trigonal Mg2CaSb2 (space group P-3m1)
functional: PBE
remark: doubtful: it includes the strain energy of another functional's geometry
formation energy per atom: -0.72 eV/atom

SnSiGe2 (space group P63mc), +1.6% biaxial strain in the (0001) plane, other dimensions held
functional: PBEsol
electronic density of states near the Fermi level (within about 0.2 eV): 0.042 states/eV per atom
energy relative to the unstrained structure: 5.846 meV per atom
mean in-plane stress (negative in compression): 2.381 GPa

tetragonal Bi5GaIn4 (space group I-4m2), same cell size and shape as In4GaSb5
functional: r²SCAN+rVV10
remark: doubtful
electronic density of states near the Fermi level (within about 0.2 eV): 0.056 states/eV per atom

rutile MgF2, +3% biaxial strain parallel to (001)
functional: GW (G0W0@PBE)
calculated energy band gap: 10.90 eV
experimental value: unstrained MgF2 (P42/mnm): band gap 12.0 eV

hexagonal B2NP (space group P-6m2)
functional: PBE+D3(BJ)
effective mass of electrons: 0.11 m₀

CrMoN2 (space group P-3m1)
functional: PBE
remark: doubtful
stiffness matrix element C13: 208.4 GPa
stiffness matrix element C33: 778.6 GPa
stiffness matrix element C44: 256.2 GPa
Voigt-Reuss-Hill Poisson ratio ν_VRH: 0.228
speed of sound (longitudinal, polycrystalline): 9.034 km/s
polycrystalline shear wave velocity: 5.360 km/s

monoclinic Al2Sc2YN5 (space group Cm)
functional: PET-OMAD-S+D3(BJ) (machine-learned potential)
remark: without LO-TO splitting
highest phonon wavenumber at q = 0 (without LO–TO splitting): 737 1/cm

cubic SnPtInLi (space group F-43m)
functional: PET-MAD-S 1.6 (machine-learned potential)
formation energy per atom: -0.49 eV/atom

triclinic NiAg3B3O7 (space group P-1)
functional: PBE+U
lattice parameter a: 3.228 angstrom
cell length b: 9.626 angstrom
c lattice constant: 11.10 angstrom

In2Ga2SeTe3 (space group Pmm2), +4.5% shear strain between [001] and [100]
functional: PBEsol
electronic density of states near the Fermi level (within about 0.2 eV): 0.408 states/eV per atom
energy relative to the unstrained structure: 5.462 meV per atom
shear stress: 1.419 GPa

rhombohedral Ag3BO3 (space group R32), ε_[0001] = +2.4%, uniaxial
functional: PBEsol
volume per atom: 13.0 A^3/atom
experimental value: unstrained Ag3BO3 (R32): volume 13.59 Å³/atom (diffraction)

rocksalt InN (space group Fm-3m), ε_[001] = +0.75%, uniaxial
functional: r2SCAN
remark: without LO-TO splitting
highest phonon wavenumber at q = 0 (without LO–TO splitting): 293 1/cm
experimental value: InN (F-43m): highest zone-centre phonon 457 cm⁻¹ (film, Raman scattering)

monoclinic In2ScYN4 (space group Pm), -1.5% biaxial strain parallel to (001)
functional: PBEsol
effective mass of electrons: 0.27 m₀

PtB (space group P63/mmc)
functional: r2SCAN
volumetric mass density: 15.17 g/cc
mean nearest-neighbor separation: 1.980 angstrom
lattice parameter a: 3.907 angstrom
c lattice constant: 3.409 angstrom
average nearest-neighbor distance at the 3-coordinate Pt site: 2.256 angstrom
experimental value: density 17.25 g/cm³ (hexagonal, theoretical density), a = 3.358, c = 4.058 Å (anti-NiAs type, 298 K)

ZnHfO3 (space group R3c), +1% biaxial strain in the (11-20) plane
functional: SevenNet-l3i5 (machine-learned potential)
volume per atom: 12.0 A^3/atom

CuAu-ordered AlGaN2 (space group P-4m2)
functional: GW (G0W0@PBE)
calculated energy band gap: 3.82 eV

rhombohedral Al2GaScO6 (space group R3), R3 site ordering, fraction of unlike pairs = 38%
functional: SevenNet-l3i5 (machine-learned potential)
relative energy vs. the R3 ordering with 100% heteroatomic pairs: -1.653 meV per atom

MgZn4O5 (space group I-4m2), +3% biaxial strain in the (110) plane, other dimensions held
functional: rigid-ion Morse (force field)
energy relative to the unstrained structure: 18.13 meV per atom
mean in-plane stress (negative in compression): 7.665 GPa

bcc Au
functional: r²SCAN+rVV10
volume per atom: 17.4 A^3/atom
experimental value: Au (Fm-3m): volume 16.96 Å³/atom (diffraction)

monoclinic Ga2MgS2Se2 (space group C2), +2.25% biaxial strain parallel to (001)
functional: CHGNet 0.3.0 (machine-learned potential)
energy relative to the unstrained structure: 3.345 meV per atom
mean in-plane stress (negative in compression): 0.870 GPa

trigonal SnSi7C4Ge4 (space group P3m1), -0.8% biaxial strain parallel to (0001)
functional: GFN1-xTB (tight binding)
electronic density of states near the Fermi level (within about 0.4 eV): 0.099 states/eV per atom
energy relative to the unstrained structure: 1.481 meV per atom
mean in-plane stress (negative in compression): -1.627 GPa

monoclinic Ta6C5 (space group C2/m)
functional: LDA
calculated energy band gap: 0.00 eV

zincblende SiGe (space group F-43m), -1.6% biaxial strain parallel to (001)
functional: optB88-vdW
calculated E_g (direct): 1.527 eV

MnCu7Sb4 (space group Amm2)
functional: PBE
formation energy per atom: 0.02 eV/atom

monoclinic NbTaLiNaO6 (space group C2), uniaxially strained by -1.5% along [001], zero transverse strain
functional: PBE
hole effective mass (harmonic mean over directions): 1.944 m₀
energy relative to the unstrained structure: 1.207 meV per atom
longitudinal stress in uniaxial tension (+) or compression (−): -1.546 GPa

cubic TiSrO3, +3% biaxial strain parallel to (001)
functional: PBEsol
energy relative to the unstrained structure: 22.91 meV per atom
mean in-plane stress (negative in compression): 10.02 GPa

tetragonal MoCaS2Cl (space group I-4m2), ε_[100] = +3%, uniaxial
functional: LDA
remark: doubtful
energy relative to the unstrained structure: 4.464 meV per atom

NaSbVO4 (space group P4322)
functional: r2SCAN
calculated lowest unoccupied minus highest occupied band energy on the Brillouin-zone sampling grid (can exceed the band gap, 0 if smaller than 0.1 eV): 0.00 eV

monoclinic Ga3PAs2 (space group Cm)
functional: PBEsol
remark: doubtful: it includes the strain energy of another functional's geometry
formation energy per atom: -0.33 eV/atom

trigonal MgSiNSb (space group P3m1), ε_[0001] = +2%, uniaxial
functional: PBEsol
energy relative to the unstrained structure: 2.329 meV per atom
longitudinal stress in uniaxial tension (+) or compression (−): 1.832 GPa

Co2Pt2TiGe (space group P-6m2)
functional: MACE-MPA-0 (machine-learned potential)
stiffness matrix element C11: -24.41 GPa
stiffness matrix element C12: 477.2 GPa
stiffness matrix element C13: 115.7 GPa
stiffness matrix element C33: 290.6 GPa
stiffness matrix element C44: 15.10 GPa

BiGaSb2Te6 (space group R3m)
functional: rev-vdW-DF2
volume per atom: 31.7 A^3/atom